Calculated properties

With RPA@PBEsol, we obtain for TaAlCo4 (F-43m) (remark: doubtful: it includes the strain energy of another functional's geometry) an enthalpy of formation of -0.16 eV/atom.

With r²SCAN, we obtain for HfTiC2 (P4/mmm) (remark: doubtful: it includes the strain energy of another functional's geometry) an enthalpy of formation of -1.05 eV/atom.

Calculations on W4Rh (I4/m) with r²SCAN yield an enthalpy of formation of 0.16 eV/atom.

With LDA, we obtain for Ti2W2C3 (Imm2) (remark: doubtful: it includes the strain energy of another functional's geometry) an enthalpy of formation of -0.50 eV/atom.

With HSE, we obtain for Ag2SiS2Te (Imm2) (remark: doubtful: it includes the strain energy of another functional's geometry) an enthalpy of formation of -0.36 eV/atom.

With OFR2, we obtain for TaRh2In (Fm-3m) an enthalpy of formation of -0.41 eV/atom.

Calculations on SrCaPtAl (R3m) with AM05 yield an enthalpy of formation of -0.58 eV/atom.

With HSE, we obtain for PdZnIn4 (P4/mmm) (remark: doubtful: it includes the strain energy of another functional's geometry) an enthalpy of formation of -0.27 eV/atom.

Calculations on In3Au6BiSb2 (P1) with HSE yield an enthalpy of formation of -0.10 eV/atom.

With optB88-vdW, we obtain for BaPt2As (I-42d) an enthalpy of formation of -0.78 eV/atom.

With rMS-RPBEl, we obtain for GaSnSe3 (P-31m) (remark: doubtful: it includes the strain energy of another functional's geometry) an enthalpy of formation of -0.22 eV/atom.

Calculations on K2YBiSe4 (P2/m) with PET-OMat-S (machine-learned potential) yield an enthalpy of formation of -1.29 eV/atom.

With HSE, we obtain for LiHfRhSi (F-43m) an enthalpy of formation of -0.94 eV/atom.

Calculations on Zr3SSeTe4 (P3m1) with SevenNet-0 (machine-learned potential) (remark: doubtful: it includes the strain energy of another functional's geometry) yield an enthalpy of formation of -1.06 eV/atom.

Calculations on NaTi2BiO6 (R3) with WC (remark: doubtful: it includes the strain energy of another functional's geometry) yield an enthalpy of formation of -2.48 eV/atom.

Calculations on HfVC (Fmmm) with GGA-PBEsol yield an enthalpy of formation of -0.15 eV/atom.

Calculations on CuAu-ordered copper indium sulfide (P-4m2) with HSE yield an enthalpy of formation of -0.63 eV/atom. When CuInS2 (I-42d) is measured, the formation enthalpy is -222 kJ/mol (give or take 0.034, from 902 to 1,110 K, by Knudsen-cell mass spectrometry).

Calculations on KN3 (R-3m) with PBEsol+D3(BJ) yield an enthalpy of formation of -0.29 eV/atom. As measured, KN3 (I4/mcm) has a formation enthalpy of 1.381 kJ/mol (thermochemical measurement).

Calculations on Ga4Se3S2 (C2/m) with MACE-MPA-0 (machine-learned potential) yield an enthalpy of formation of -0.45 eV/atom.

Calculations on magnesium orthogermanate (Mg2GeO4) (P-3m1) with AM05 (remark: doubtful: it includes the strain energy of another functional's geometry) yield an enthalpy of formation of -2.24 eV/atom.

With r2SCAN+rVV10, we obtain for MgCdCo2O4 (R3m) (remark: not the ground state; doubtful: it includes the strain energy of another functional's geometry) an enthalpy of formation of -1.52 eV/atom.

With r²SCAN, we obtain for LiZnSn (F-43m) an enthalpy of formation of 0.03 eV/atom.

With MACE-MPA-0 (machine-learned potential), we obtain for PbB2SnO6 (R-3) an enthalpy of formation of -2.14 eV/atom.

Calculations on Mg2CoZn3 (R-3m) with r2SCAN-L yield an enthalpy of formation of -0.13 eV/atom.